DFT results

## dialuminum triselenide (space group P3m1, #156), free-standing 2D crystal, layer count 1
sX-LDA results
calculated minimum direct band gap: 2.321 eV
experiment: bulk Al2Se3 (defect wurtzite, P63mc): band gap 3.1 eV (300 K)

## Y3Ag3Ga8 (space group C2/m, #12), substitutional Lu on the Y site (17-fold site), 1 out of 6
DFT-r2SCAN results
a-axis length: 13.58 Å
b-axis length: 9.489 Å
c lattice constant: 4.274 Å
mean distance between the dopant and its 17 nearest neighbours: 3.242 Å
ΔV/V (per-atom volumes): -0.553 %

## Hf2ZrSn2Se10 (space group P-3m1, #164), neutral antisite Zr on the Sn sublattice, pure-element reservoirs, 45-atom supercell
HSE06+D3(BJ) results
remark: doubtful: it includes the strain energy of another functional's geometry
defect formation enthalpy ΔH_f: -2.63 eV

## Mo10Si5P (space group C2, #5), neutral antisite Si on the Mo sublattice (6-fold site), 32-atom host supercell
DFT-r2SCAN results
N(E) within ~0.4 eV of E_F: 0.667 states/eV per atom

## Mg4Sn3 (space group Immm), (100) surface, 8.1 Å film
DFT-r2SCAN results
surface energy γ: 0.62 J/m2

## YMnSiN (space group P4/nmm)
vdW-DF2 results
magnetic moment: 0.27 μB/atom

## Rh5Ni, (110)-oriented film, film thickness ~8 Å, {100}-oriented with respect to the parent cubic axes
DFT-PBEsol results
N(E) within ~0.2 eV of E_F: 2.041 states/eV per atom

## B-type scandium sesquioxide, substitutional Y on the Sc site (site 2 of 3), 1 out of 18
DFT-r2SCAN results
substitutional energy: 0.09 eV

## cubic strontium ferrate(IV)
DFT-HSE06 results
N(E) within ~0.4 eV of E_F: 0.081 states/eV per atom
spin polarisation in the vicinity of the Fermi level: 98.86 %
maximum spin magnetic moment on a single atom: 3.639 μ_B
experiment: ordered moment 2.96 μB (cubic perovskite, single crystal, for Fe, 2 K, single-crystal neutron diffraction)

## BaSr2CaZr2Ti2O12 (space group R3m)
SevenNet-l3i5 (machine-learned potential) results
highest Γ-point phonon frequency of the simulation cell: 845.6 cm-1

## AuAg5 (space group P-62m), Pd substituting for Ag (next to 9 Ag and 3 Au), 1 in 30
DFT-HSE06 results
N(E) within ~0.4 eV of E_F: 0.230 states/eV per atom

## Pb6SeTe5 (space group Pmmm), neutral Te vacancy (site 3 of 3), 24-atom cell, from the pure elements
PET-MAD-S 1.6 (machine-learned potential) results
defect formation enthalpy ΔH_f: 2.24 eV

## Ni2Cu (space group C2/c, #15), (0 0 1) facet, 10.1 Å thin film
DFT-HSE06 results
remark: doubtful: the cells may be in different spin or electronic states, so their differences needn't come from the stated change
magnetic moment: 0.58 μB/atom

## CoPtSi (space group F-43m), (110) surface, 3.9 Å film
PBEsol+SOC results
workfunction: 5.07 eV

## IrCu2Al9 (space group P4/mmm), neutral Cu vacancy, 48-atom cell, from the pure elements
r2SCAN-L results
remark: doubtful: it includes the strain energy of another functional's geometry
defect formation enthalpy ΔH_f: 0.62 eV

## Hg3ZnTe4 (space group I-42m, #121)
DFT-PBEsol results
polycrystalline shear modulus in the Voigt-Reuss-Hill approximation: 16.04 GPa
Hill-averaged Young's modulus: 42.91 GPa
elastic modulus C11: 56.58 GPa
elastic modulus C12: 37.61 GPa
elastic modulus C13: 37.64 GPa
elastic modulus C33: 56.45 GPa